With r²SCAN+rVV10, we obtain for RbTiTe2 in R3m a density of 5.31 g/cm³ and a cohesive energy of 3.65 eV/atom. With r²SCAN+U+rVV10, we obtain for Bi2MnAlO6 in Pc a density of 8.43 g/cm³ and an energy above competing phases of 35 meV/atom. Calculations on Y2FeScO6 in R3 with r²SCAN+U yield a density of 5.05 g/cm³. Calculations on Sr2MgIrO6 in Fm-3m with DFT (r2SCAN) yield a density of 6.60 g/cm³, an energy above competing phases of -69 meV/atom and a cohesive energy of 5.26 eV/atom. With PBEsol+DMFT at 600 K, paramagnetic, we obtain for SrRu2O6 in P-31m (double counting: following, kelvin: 600) a paramagnet's gap by DMFT of 0.0 eV, a paramagnet's largest lasting local moment along one axis by DMFT of 1.5 μB and a largest instantaneous local moment along one axis by DMFT of 2.13 μB. As measured, SrRu2O6 (P-31m) has a band gap of 0.4 eV (single crystal, 10 K, Ru L3 RIXS). Calculations on VCl3 in R-3 with r²SCAN+rVV10 yield a calculated least direct gap of 0.54 eV. In experiments on VCl3 (R-3), the band gap is 2.08 eV (film, 1 layer, 4.3 K, scanning tunnelling spectroscopy). With HSEsol, we obtain for Zn2TeS in I-42d a calculated least direct gap of 2.48 eV, a density of 5.19 g/cm³ and an energy above competing phases of 37 meV/atom. Calculations on Na3Ni4O8(O2) in Cm with DFT (r2SCAN) (remark: the magnetic order is undecided) yield a largest atomic moment of 0.82 μB, a magnetisation of 0.14 T and a lead of parallel spins over the best other order of 0.0 meV per magnetic atom.